First-principles data

* MoSe<sub>2</sub> (molybdenum(IV) selenide) (P-6m2), at p = 0.5 GPa: r2SCAN+D3(BJ) directionally averaged hole effective mass (harmonic mean) 1.188 m₀, median energy of optical transitions 3.881 eV; vs measured: MoSe2 (P63/mmc): hole mass 0.6 m_e (monolayer, 80 K, micro-ARPES)
* fcc molybdenum: EAM (force field) (remark: doubtful: the cell is unstable against strain in DFT) G<sub>VRH</sub> 53.41 GPa, E<sub>VRH</sub> 141.4 GPa, elastic stiffness constant C<sub>11</sub> 174.8 GPa, elastic stiffness constant C<sub>12</sub> 113.8 GPa, elastic stiffness constant C<sub>44</sub> 77.71 GPa, Poisson's ratio (Voigt–Reuss–Hill average) 0.324; vs measured: Mo (Im-3m): shear modulus 125 GPa (polycrystal, 293 K), Young's modulus 331 GPa (wire), Poisson's ratio 0.293 (fiber)
* SO<sub>2</sub> (sulfur(IV) oxide) (Aea2): r2SCANh calculated lowest direct bandgap 4.526 eV
* Zn<sub>3</sub>Cd<sub>3</sub>S<sub>5</sub>Se (P1): hybrid DFT (HSE06) (remark: doubtful: it includes the strain energy of another functional's geometry) formation energy from the elements -0.82 eV atom⁻¹
* YSc<sub>2</sub>In<sub>2</sub>N<sub>5</sub> (R3m), +0.75% axial strain in the [0001] direction: DFT (PBEsol) volume per atom 12.4 Å^3/atom
* CdAl<sub>4</sub>As<sub>2</sub>P<sub>2</sub>S (Pm), -0.75% isotropic strain within the (001) plane: hybrid DFT (HSE06) d<sub>max</sub> from As to its first coordination shell 2.569 Å, ε<sub>zz</sub> (z normal to the (001) plane) 0.417 %
* Ru<sub>2</sub>Cu<sub>3</sub>PtAl<sub>6</sub> (P4/mmm): MN15-L DOS near E<sub>F</sub> (about ±0.4 eV) 0.257 states/eV per atom
* Fe<sub>4</sub>Pt<sub>3</sub>Mn (Pmmm): HISS volume per atom 14.7 Å^3/atom